At the HSEsol level, ZrPt5 in No. 65 shows a volume of 15.5 Å³ per atom. As measured, PdSe2 (Pbca) at ambient pressure has a volume of 21.20 Å³/atom (diffraction). At the r²SCAN+rVV10 level, 1T-PdSe2 in P-3m1 (at 2 GPa) shows a volume of 19.2 Å³ per atom. At the MACE-MPA-0 (machine-learned potential) level, YHOSe in No. 11 shows a volume of 17.2 Å³ per atom. According to DFT-PBEsol, Sr2NiGe in No. 160 has a volume of 30.4 Å³ per atom. At the r²SCAN+rVV10 level, YHBrI in P63mc (at 2 GPa) shows a volume of 22.8 Å³ per atom. At the DFT-HSE06 level, In4AlAsSb4 in No. 160 shows a volume of 32.5 Å³ per atom. At the DFT-HSE06 level, Rh2FeAl in No. 123 shows a volume of 13.3 Å³ per atom. In experiments on Se (P21/c), the volume is 30.28 Å³/atom (diffraction). At the vdW-DF level, elemental selenium in No. 12 shows a volume of 35.9 Å³ per atom. According to SevenNet-0+D3(BJ) (machine-learned potential), In2Ga2TeSe2S in No. 8 has a volume of 27.3 Å³ per atom. At the r²SCAN+SOC level, Ta6C5 in No. 12 (under biaxial strain of +2% in the (001) plane) shows a volume of 12.3 Å³ per atom. At the HSEsol level, Sc2ZnAl in No. 225 shows a volume of 18.6 Å³ per atom. According to N12, Sc2RuAg2 in No. 139 has a volume of 17.4 Å³ per atom. According to DFT-r2SCAN, BaSrSc4In2Ga2 in Amm2 has a volume of 28.2 Å³ per atom. At the r²SCAN+rVV10 level, Hf3Zr2TiAu3Cu3 in Cmm2 shows a volume of 17.6 Å³ per atom. At the r²SCAN+D3(BJ)-ATM level, CdAgCu in No. 107 shows a volume of 16.0 Å³ per atom. At the DFT-r2SCAN level, CdHgZn2Te4 in R3m shows a volume of 31.9 Å³ per atom. According to DFT-r2SCAN, BaPdSi3 in No. 107 has a volume of 19.9 Å³ per atom. According to DFT-HSE06, antiperovskite Sr3SnO in Pm-3m has a volume of 27.3 Å³ per atom. According to DFT-r2SCAN, Rb2AlH5 in No. 123 has a volume of 17.4 Å³ per atom. According to rMS-RPBEl, TiSi in Cmcm has a volume of 14.9 Å³ per atom. At the PBE0+SOC level, Mg2PbSeS2 in No. 12 shows a volume of 21.3 Å³ per atom. According to DFT-HSE06, NiGaO3 in P63/mmc (+0.5% biaxial strain in the (11-20) plane) has a volume of 9.8 Å³ per atom. At the DFT-r2SCAN level, Ca3Ag2Zn in No. 65 shows a volume of 24.8 Å³ per atom. At the PBEsol+D3(BJ) level, AgAuCuSbTe4 in No. 16 shows a volume of 24.3 Å³ per atom. At the PET-OMAD-S+D3(BJ) (machine-learned potential) level, Al4TeSeS2 in No. 160 shows a volume of 23.1 Å³ per atom. At the AM05 level, LiMnSb in No. 129 (remark: not the ground state) shows a volume of 21.1 Å³ per atom. According to r²SCAN+D3(BJ), V2MoTe6 in No. 12 (-1.5% [010] uniaxial strain) has a volume of 24.8 Å³ per atom. At the DFT-r2SCAN level, PtRuCuAl3 in No. 25 shows a volume of 16.1 Å³ per atom. According to DFT-PBEsol, Sn5C in No. 187 has a volume of 28.0 Å³ per atom. In experiments on As4S3 (Pnma) at ambient pressure, the volume is 26.28 Å³/atom (diffraction). At the r²SCAN+D3(BJ) level, tetraarsenic trisulfide in No. 166 (pressurized to 1.5 GPa) shows a volume of 20.2 Å³ per atom. According to DFT-HSE06, CdBiSbTe in R3m has a volume of 39.6 Å³ per atom. At the MACE-MPA-0 (machine-learned potential) level, NiZrO3 in No. 148 (under biaxial strain of +1% in the (10-10) plane) shows a volume of 12.0 Å³ per atom.